First-principles data

Tersoff (force field) predicts that ordered Si$_{0.5}$Ge$_{0.5}$ (No. 53) (+1.5% shear strain between [100] and [010]) has a strain energy of 0.603 meV per atom and a shear stress of 0.601 GPa.
LDA gives ordered Cd$_{0.25}$Hg$_{0.75}$Se (No. 215) (remark: without LO-TO splitting) a highest optical phonon frequency at Γ of 187 cm^-1.
PBEsol+U gives smithsonite (ZnCO$_{3}$) (+1.5% uniaxial strain along [1-100], other dimensions held) a calculated electronic band gap of 3.89 eV.
PBEsol gives LiLaTi2O6 (P4/mmm) a calculated electronic band gap of 1.95 eV.
SevenNet-l3i5 (machine-learned potential) predicts that PbSiGe2 (R3m) has a ΔH$_{f}$ of 0.19 eV per atom.
PET-MAD-S 1.6 (machine-learned potential) gives LiPbP (No. 131) a C44 of 1.61 GPa.
r2SCAN predicts that La$_{2}$RuAlO$_{6}$ (No. 225) has a volume per atom of 11.6 Å3/atom.
PET-OMat-S (machine-learned potential) predicts that cubic perovskite BaRuO$_{3}$ (No. 221) has a bulk elastic modulus of 151 GPa.
GFN1-xTB (tight binding) predicts that Ga$_{3}$AlAs$_{3}$Sb (No. 38) has a volume per atom of 24.6 Å3/atom.
LDA gives Al$_{7}$P$_{2}$As$_{5}$ (No. 160) a directionally averaged hole effective mass (harmonic mean) of 0.259 m_0.
SevenNet-l3i5 (machine-learned potential) gives WO$_{3}$ (No. 221) (-3% uniaxial strain along [001]) a frequency of the lowest Γ-point optical mode (negative values denote imaginary frequencies) of -185.2 cm^-1.
PET-OMat-S (machine-learned potential) predicts that LiMgPdAu (No. 216) has a volume per atom of 16.3 Å3/atom.
AM05 predicts that ordered GeSe$_{0.5}$Te$_{0.5}$ (No. 123) (at 1.5 GPa) has a volume per atom of 23.2 Å3/atom.
PBEsol predicts that VZn$_{2}$Ge (No. 123) has a density ρ of 7.676 g cm⁻³, a nearest-neighbor distance averaged over all atoms of 2.632 Å, a lattice parameter along the a axis of 3.722 Å, a length of lattice vector c of 3.972 Å and an average V-site bond length (12 nearest neighbors) of 2.692 Å.
HSEsol predicts that ordered Na$_{0.8}$Li$_{0.2}$F (No. 139) has a calculated E$_{g}$ (direct) of 8.141 eV.
CHGNet 0.3.0 (machine-learned potential) gives beta-Si3N4 (P63/m) a volume per atom of 10.6 Å3/atom. As measured, it has a volume of 10.39 Å³/atom (200 K, diffraction).
PBEsol predicts that Ga$_{6}$AlAs$_{6}$Sb (No. 8) (+1.6% biaxial strain in the (001) plane) has a volume per atom of 24.3 Å3/atom.
HSE06@PBE gives GeH$_{2}$ (No. 19) a calculated E$_{g}$ (direct) of 1.949 eV.
PBEsol predicts that gamma-SnF$_{2}$ (+4.5% uniaxial strain along [001]) has a volume per atom of 17.8 Å3/atom. In the lab, unstrained SnF2 (P212121) shows a volume of 18.11 Å³/atom (diffraction).
PBE0 predicts that ZrSiC2 (P63mc) has a calculated electronic band gap of 2.16 eV.
rSCAN gives NbRh (P4/mmm) an electronic density of states near the Fermi level (within about 0.2 eV) of 0.799 states/eV per atom and a mean Fermi velocity ⟨v$_{F}$⟩ of 6.269 10⁵ m/s.
PBEsol predicts that BaSrHfSnO$_{6}$ (No. 131) (remark: doubtful) has a directionally averaged hole effective mass (harmonic mean) of 1.099 m_0.
HSE06 predicts that AlBiO4 (P3221) has a calculated electronic band gap of 2.80 eV.
PBEsol predicts that TlBiSe2 (R-3m) (-1% biaxial strain in the (0001) plane) has a frequency of the lowest Γ-point optical mode (negative values denote imaginary frequencies) of 46.34 cm^-1.